Simulation summary

* silver(I) tungstate (Pnn2, orthorhombic): r²SCANh (remark: without LO-TO splitting) highest phonon wavenumber at q = 0 (without LO–TO splitting) 915 cm^-1 [expt.: Ag2WO4 (Fd-3m): highest zone-centre phonon = 912 cm⁻¹ (powder, micro-Raman)]
* C11b Hf₂Cu: r²SCAN+rVV10 average volume per atom 18.3 Å^3/atom [expt.: volume = 18.64 Å³/atom (diffraction)]
* nickel tungstate (P2/c, monoclinic): r²SCAN unit cell dimension a 4.587 Å, unit-cell edge length b 5.663 Å, cell parameter along the c axis 4.907 Å, β 89.87 degrees [expt.: a = 4.599, b = 5.661, c = 4.907 Å (powder, on the paper's own axes)]
* EuBiW₂O₉ (europium bismuth tungsten oxide) (Pnma, orthorhombic), based on the r2SCAN crystal structure: r²SCANh calculated band gap E_g 1.73 eV